Computed values

r²SCAN gives copper nickel oxide (CuNi2O3) [C2/m, No. 12] (remark: doubtful: it includes the strain energy of another functional's geometry) a formation energy of -0.97 eV per atom. GGA-PBE gives cobalt palladium nickel germanide (CoPdNi2Ge4) [Pm, No. 6] (-2.4% biaxial strain in the (001) plane) a density of states within about 0.2 eV of the Fermi level of 0.336 states/eV per atom. Experimentally, LiNbO3 (R-3) has a highest zone-centre phonon of 738 cm⁻¹ (powder, Raman scattering). GGA-PBE predicts that LiNbO3 [R3m] (remark: without LO-TO splitting) has a highest zone-center phonon of 693 cm⁻¹. r2SCAN+D3(BJ) predicts that ordered Hf0.5Zr0.25Ti0.25Se2 [P-3m1, No. 164] (-1.2% biaxial strain in the (0001) plane) has a lattice constant a of 3.666 Å, a lattice constant c of 24.69 Å, a density of 6.516 g/cm³, a mean distance to the nearest neighbour of 2.633 Å, a shortest distance from Ti to its first shell of neighbours of 2.576 Å and a longest distance from Ti to its first shell of neighbours of 2.576 Å. Experimentally, GeO2 (P42/mnm) has an electronic permittivity of 4.1 (in the basal plane). r²SCAN gives β-quartz GeO2 [P6_222, No. 180] a lowest optical phonon at the zone centre (negative if imaginary) of -112.5 cm⁻¹ and a mean electronic relative permittivity of 2.602. r²SCAN predicts that NbP [I41md] (-3% biaxial strain in the (110) plane) has a volume of 15.2 Å³ per atom. GGA-PBEsol gives niobium zirconium silicide (NbZr3Si4) [Pmmm, No. 47] a formation energy of -0.58 eV per atom. PBE+D3 gives cadmium zinc telluride (Cd2ZnTe3) [Cm, No. 8] (Cm order) (remark: doubtful: it includes the strain energy of another functional's geometry) a formation energy of -0.41 eV per atom.